Computed values

Calculations on Al3 Ca2 Ga1 Se8 (Pm) with PBEsol yield a cell volume per atom of 24.5 Å³/atom.
Calculations on Cd1 Pd1 (Pm-3m) (in the PdIn lattice) with PBEsol (remark: doubtful) yield an avg. Fermi velocity v_F of 7.818 10⁵ m/s.
Calculations on C5 Ta1 V4 (I4/m) with PBEsol yield a lowest optical-branch frequency at the BZ center (negative for an imaginary mode) of 201.1 cm-1.
With BEEF-vdW, we obtain for Ac1 Na1 Pb2 S4 (Cccm) (remark: doubtful: it includes the strain energy of another functional's geometry) a ΔE relative to the I4/mmm configuration of 18.68 meV atom⁻¹.
With r²SCAN, we obtain for Bi5 In1 Sr2 (Cmmm) (strained +2.25% in shear between [100] and [010]) an electronic density of states near the Fermi level (within about 0.2 eV) of 0.588 states/eV per atom, an E(ε) − E(0) of 1.260 meV atom⁻¹ and a shear stress component of 0.560 GPa.
Calculations on I2 K1 Tl1 (R-3m) with MS2 yield a formation energy per atom of -1.16 eV per atom.
With WC, we obtain for In3 La1 (Pm-3m) a lowest optical-branch frequency at the BZ center (negative for an imaginary mode) of 67.15 cm-1.
Calculations on TaSe2 (tantalum diselenide) (Fmm2) (ε_biax = +2% in the (010) plane) with r²SCAN+D3(BJ) yield a cell volume per atom of 23.1 Å³/atom. Experimentally, unstrained TaSe2 (P63/mmc) has a volume of 21.58 Å³/atom (diffraction).
Calculations on Cd3 Pb3 S2 Te4 (P4mm) with PET-OMat-S (machine-learned potential) yield a lowest optical-branch frequency at the BZ center (negative for an imaginary mode) of -96.88 cm-1.
With rVV10, we obtain for C2 N4 O4 Te3 (C2/c) (+1% uniaxial deformation along [100]) an E(ε) − E(0) of 0.178 meV atom⁻¹ and a uniaxial stress (+ tensile, − compressive) of 0.307 GPa.
Calculations on C2 Ge1 Si3 (C222) with r²SCAN yield a distance from germanium to the furthest atom in its first coordination sphere of 2.263 Å.
With HSE06, we obtain for Co1 Ge1 Ni3 Si3 (R3) (ε_biax = -3% in the (0001) plane) an electronic density of states near the Fermi level (within about 0.2 eV) of 0.202 states/eV per atom, an E(ε) − E(0) of 21.54 meV atom⁻¹ and a mean in-plane stress σ_∥ (positive = tensile) of -10.62 GPa.
With HSE12, we obtain for Al3 Ga3 Ir2 Rh4 (Pmmm) a cell volume per atom of 13.3 Å³/atom.
With MS-B86bl, we obtain for Ti4CrMoPt2 (P4/mmm) (remark: doubtful: the cells may be in different spin or electronic states, so their differences needn't come from the stated change) a formation energy per atom of -0.59 eV per atom.
With PBEsol, we obtain for C8 Mo1 Nb4 Si3 (P3m1) a cell volume per atom of 12.4 Å³/atom.
Calculations on Ca1 Pb2 Te3 (Immm) with PET-OMat-S (machine-learned potential) (remark: without LO-TO splitting) yield an ω_max(Γ) of 155 cm-1.
Calculations on Co3 Fe2 Mn5 (P4/mmm) with PET-OMat-S (machine-learned potential) yield a formation energy per atom of 0.01 eV per atom.
Calculations on B11 TiAu with r²SCAN+rVV10 yield a reflectivity at 589 nm of 57.04 %, a n(589 nm) of 3.599, a k (589 nm) of 3.516, a n(193 nm) of 1.338 and a k (193 nm) of 2.372.
With r²SCAN, we obtain for Ta2Nb2VN5 (P-6m2) a unit cell dimension a of 2.915 Å, a c-axis length of 14.17 Å, a density of 10.65 g/cc, a mean nearest-neighbour distance of 2.191 Å, a shortest V nearest-neighbour distance of 2.132 Å and a distance from vanadium to the furthest atom in its first coordination sphere of 2.132 Å.
Calculations on Al2 As3 In2 N1 (Cmmm) with r²SCAN (remark: doubtful) yield a k (589 nm) of 1.677.
With PBEsol, we obtain for Co1 Ru7 W2 (P3m1) (strained +6.75% in shear between [1-100] and [0001]) an electronic density of states near the Fermi level (within about 0.2 eV) of 0.915 states/eV per atom, a near-E_F spin polarization of -3.01 %, a maximum local spin moment of 0.538 μ_B, an E(ε) − E(0) of 29.05 meV atom⁻¹ and a shear stress component of 9.769 GPa.
With r²SCAN, we obtain for Co1 Ru1 Sc4 (I422) (at 8 GPa) a cell volume per atom of 17.8 Å³/atom.
Calculations on Al6 Pt5 (Immm) with HSE06 yield a cell volume per atom of 15.0 Å³/atom.
With r²SCAN, we obtain for Ba1 Li2 Nb2 O7 (I4/mmm) (in the Li2SrNb2O7 lattice) a calculated smallest direct gap of 2.405 eV.